At the DFT (PBEsol) level, Cd₂SeTe in P4̄m2 shows an isotropic shear modulus μ (Hill approximation) of 14.50 GPa, a VRH-averaged elastic modulus E of 39.38 GPa, a c11 of 71.01 GPa, a c12 of 28.49 GPa and a c13 of 40.46 GPa. According to DFT (PBE), SnSiGe₂ in P3m1 (+2.4% strain along [112̄0], no Poisson relaxation) (remark: without LO-TO splitting) has a highest phonon wavenumber at q = 0 (without LO–TO splitting) of 354 cm⁻¹. At the MACE-MPA-0+D3(BJ) (machine-learned potential) level, In4TeSe2S in R3m shows a lowest q = 0 optical phonon frequency ν_opt (minus sign if imaginary) of 15.39 cm⁻¹. According to HSE06@PBE, SnGeO₄ in P321 (in the unit cell of SnSiO₄) has a computed electronic band gap of 4.1 eV. At the GLLB-SC level, AlPO4 in I-4 (-2.25% biaxial strain in the (001) plane) shows a computed electronic band gap of 10.4 eV. In experiments on unstrained AlPO4 (phase not stated), the optical gap is 8.1 eV. At the PBE+D3(BJ) level, Bi₄O₄Cl₃Br in Amm2 (-1.5% (001) biaxial strain) shows a strain energy per atom of 4.282 meV per atom and an average in-plane stress (tensile positive) of -2.325 GPa. At the PET-OMAD-S (machine-learned potential) level, α-molybdenum monoboride shows a volume of 10 Å³/atom. When it is measured, the volume is 10.23 Å³/atom (diffraction). At the mBJ level, SnGeS₄ in P3̄m1 ([112̄0], [0001] shear strain component = +3.38%) (remark: doubtful) shows a m_e* of 0.50 m_0. According to DFT (PBE), ZrWC2 in R-3m has a heat of formation of -0.5 eV/atom. At the DFT (PBEsol) level, Al6Sb5As in Pm (-1.5% uniaxial strain along [100]) shows a cell length a of 7.342 Å, a unit-cell parameter b of 4.331 Å, a cell length c of 10.56 Å, a density of 4.181 g/cc, a mean NN distance of 2.593 Å and a shortest Al–X distance (X in the first shell) of 2.484 Å. At the DFT-LDA level, Pt₃Fe₂ in R3̄m (in the ferromagnetic phase) (remark: doubtful) shows a heat of formation of 0.1 eV/atom. According to DFT (r2SCAN), GeSi₂ in P3m1 (under uniaxial strain of +1% in the [0001] direction) has a volume of 21 Å³/atom.